RbLiZnO$_{2}$ (rubidium lithium zinc oxide) (P3m1)
functional: DFT (PBEsol)
θ$_{D}$ from elastic constants: 418.5 K

Ti-Sn compound Ti$_{3}$Sn (Pm$\bar{3}$m), +0.8% biaxial strain in the (001) plane
functional: r²SCAN+SOC
density of states N(E) averaged over approximately E$_{F}$ ± 0.2 eV: 1.265 states/eV per atom
avg. Fermi velocity v$_{F}$: 2.094 10⁵ m/s
strain energy: 0.564 meV/atom
average in-plane stress (tensile positive): 0.581 GPa

MgTi$_{2}$C (magnesium titanium carbide) (R3m)
functional: DFT (r2SCAN)
length of lattice vector a: 3.094 Å
lattice parameter c: 22.39 Å
crystal density: 3.545 g/cc
nearest-neighbor distance averaged over all atoms: 2.354 Å

NbAu (Cmme)
functional: DFT (LDA)
volume per atom: 17 Å³ per atom

Na2Ga2O2SSe (Pm), +2% biaxial strain in the (001) plane
functional: DFT (r2SCAN)
static ε$_{r}$: 7

YLiSTe (R$\bar{3}$m)
functional: HSE12
volume per atom: 25 Å³ per atom

BaTiP2O8 (P-3m1)
functional: r²SCAN+D3(BJ)-ATM
remark: doubtful
directionally averaged hole effective mass (harmonic mean): 2.028 m_e

La-Y compound LaY$_{3}$ (P$\bar{6}$m2), on the lattice of LaSc3
functional: vdW-DF2
density of states N(E) averaged over approximately E$_{F}$ ± 0.2 eV: 1.649 states/eV per atom
avg. Fermi velocity v$_{F}$: 2.531 10⁵ m/s

rock-salt LaP (Fm$\bar{3}$m)
functional: DFT (LDA)
density of states N(E) averaged over approximately E$_{F}$ ± 0.4 eV: 0.218 states/eV per atom

A-La$_{2}$O$_{3}$
functional: hybrid DFT (HSE06)
computed band gap E$_{g}$: 5.3 eV
measured: band gap = 5.5 eV (optical edge)

CsRbLi$_{2}$Se$_{2}$ (cesium rubidium lithium selenide) (P4mm), on the lattice of CsRbLi2S2
functional: DFT (LDA)
computed E$_{g}$ (direct): 2.167 eV

MgHgTe$_{2}$ (magnesium mercury telluride) (I$\bar{4}$2d)
functional: DFT (r2SCAN)
wavenumber of the lowest-lying optical phonon at the Brillouin zone centre (negative if imaginary): 25.38 cm⁻¹